First-principles data

Calculations on antifluorite Mg$_2$Si with LAK yield a shear modulus of a randomly oriented polycrystal of 55.3 GPa, an orientation-averaged Young's modulus of 128 GPa, a Poisson's ratio (polycrystalline average) of 0.155, a single-crystal elastic constant C11 of 136 GPa, a single-crystal elastic constant C12 of 24.7 GPa and a single-crystal elastic constant C13 of 24.7 GPa. Experimentally, it has a shear modulus of 47.6 GPa (single crystal, isotropic average of measured single-crystal elastic constants), a Young's modulus of 110 GPa (resonant ultrasound), a Poisson's ratio of 0.18, a C11 of 121 GPa (300 K) and a C12 of 22 GPa (300 K).
With optB88-vdW, we obtain for LaRu4Sb12 (Im-3) a shear modulus of a randomly oriented polycrystal of 48.9 GPa, an orientation-averaged Young's modulus of 125 GPa, a Poisson's ratio (polycrystalline average) of 0.277, a single-crystal elastic constant C11 of 186 GPa, a single-crystal elastic constant C12 of 46.6 GPa and a single-crystal elastic constant C13 of 46.6 GPa. As measured, it has a C11 of 167.6 GPa (single crystal, 77 K, ultrasound).
With r²SCAN+rVV10, we obtain for goslarite (ZnSO$_4$·7H$_2$O) a shear modulus of a randomly oriented polycrystal of 11.2 GPa, an orientation-averaged Young's modulus of 29.7 GPa, a Poisson's ratio (polycrystalline average) of 0.332, a single-crystal elastic constant C11 of 41.3 GPa, a single-crystal elastic constant C12 of 25.1 GPa and a single-crystal elastic constant C13 of 24.5 GPa.
With r²SCANh, we obtain for chalcopyrite CuGaS$_2$ (I$\bar{4}$2d, tetragonal) a shear modulus of a randomly oriented polycrystal of 39.5 GPa, an orientation-averaged Young's modulus of 103 GPa, a Poisson's ratio (polycrystalline average) of 0.300, a single-crystal elastic constant C11 of 117 GPa, a single-crystal elastic constant C12 of 68.1 GPa and a single-crystal elastic constant C13 of 70.4 GPa.